Calculated properties

* Hf24Si7PoO64 (space group P-42m, #111): DFT (r2SCAN) formation energy from the elements -3.51 eV atom⁻¹
* Zr2NiSi4SbTe (space group Cmmm, #65): DFT (r2SCAN) volume per atom 18.1 Å3/atom
* Mg3Se2S (space group Cc), (010) surface: r2SCAN+rVV10 VBM depth below vacuum 6.41 eV
* Ni16Pt16Ge6Si24BAs (space group P1, #1): DFT (r2SCAN) shear modulus G 79 GPa, Young's modulus E 205 GPa
* CuMg8Ni15O24 (space group Cm, #8): r2SCAN+U density 5.73 g/cc, E_hull (compound itself excluded from the hull) 14 meV per atom
* Ba6Hf3S13 (space group P2, #3): r2SCAN+rVV10 volume per atom 27.1 Å3/atom
* Cr2TiO5 (space group Cmcm, #63): r2SCAN+U density 4.35 g/cc, E_hull (compound itself excluded from the hull) 43 meV per atom
* SrFeO3 (strontium ferrate(IV)) (space group R3m, #160): r2SCAN+U formation energy from the elements -2.20 eV atom⁻¹
* CsHf8N11 (space group P-3m1, #164): DFT (r2SCAN) formation energy from the elements -1.48 eV atom⁻¹
* Ni4Cu20Be22PbSn (space group P4mm, #99): DFT (r2SCAN) (remark: the magnetic order is undecided) magnetic moment 0.01 μB per atom
* PtMoN2 (space group P-6m2, #187): DFT (r2SCAN) formation energy from the elements -0.23 eV atom⁻¹
* Pb2MoO4(SO4) (space group I-4): G₀W₀@r2SCAN (with r2SCAN's spin-orbit coupling added) computed smallest direct gap from G0W0 with spin-orbit coupling 4.78 eV, computed G₀W₀+SOC gap difference Eg(direct) − Eg(fundamental) 0.02 eV
* K2Sr3Ti4O11F2 (space group I4/mmm, #139): r2SCAN+rVV10 density 4.47 g/cc, E_hull (compound itself excluded from the hull) 2 meV per atom, energy of cohesion 6.16 eV atom⁻¹
* Na2AuB5O9 (space group P212121, #19): DFT (r2SCAN) magnetic moment 0.00 μB per atom
* ZrTiC2 (space group R-3m, #166), dilute Cu dopant: DFT (r2SCAN) solution energy of Cu relative to its pure element 1.46 eV, enthalpy of solution of Cu at saturation 1.46 eV, lattice volume change per dissolved copper atom 9.7 Å³, excess of the dissolution enthalpy at saturation over its element-referenced value 0.00 eV
* Mg31PoTe24S8 (space group Cm, #8): HSEsol density 3.67 g/cc, E_hull (compound itself excluded from the hull) 69 meV per atom
* Sr6Te2O13 (space group P1, #1): DFT (r2SCAN) shear modulus G 36 GPa, Young's modulus E 94 GPa
* BaRuO4 (space group Pna21, #33): DFT (r2SCAN) formation energy from the elements -1.81 eV atom⁻¹
* RbCuAu4 (space group P-6m2, #187), (20-21) surface: DFT (r2SCAN) surface energy σ 0.69 J/m^2
* GeSi3O8 (space group P3221, #154): DFT (r2SCAN) formation energy from the elements -2.70 eV atom⁻¹
* Fe4BAs2 (space group I4/mcm, #140), transition: Curie: r2SCAN linear response Curie temperature TC in the mean-field approximation (linear-response method) 1911 K, paramagnetic Curie temperature θp from linear-response theory 1911 K, width of the magnon spectrum calculated by linear response 934 meV
* Ac2CuO4 (space group I4/mmm, #139): DFT (r2SCAN) density 9.46 g/cc, E_hull (compound itself excluded from the hull) -18 meV per atom, energy of cohesion 6.02 eV atom⁻¹
* Mg4TiGe3O12 (space group R-3, #148): DFT (r2SCAN) bulk modulus B 186 GPa
* BaCa7Mn15BeP16 (space group Cm, #8), (010) surface: DFT (r2SCAN) surface energy σ 0.90 J/m^2
* Li2LaSiN3 (space group C2/m, #12), (20-1) surface: DFT (r2SCAN) surface energy σ 0.83 J/m^2
* Pd5Te8 (space group P-3m1, #164): r2SCAN+rVV10 volume per atom 24.3 Å3/atom
* LiMg2Ni (space group Fm-3m, #225): DFT (r2SCAN) volume per atom 15.7 Å3/atom
* La4MgFe2O12 (space group R-3, #148): r2SCAN+U shear modulus G 62 GPa, Young's modulus E 162 GPa
* Ta3PbC2S2 (space group P63/mmc, #194): DFT (r2SCAN) magnetic moment 0.00 μB per atom
* wurtzite boron phosphide: DFT (r2SCAN) computed minimum direct band gap 2.91 eV [experiment: BP (F-43m): smallest direct gap 4.25 eV (film, photo- and electroreflectance)]
* CdZnTe2 (space group Pna21, #33): r2SCAN+rVV10 magnetic moment 0.00 μB per atom
* Cs3Li2CuTe3 (space group Cmme, #67): r2SCAN+rVV10 bulk modulus B 19 GPa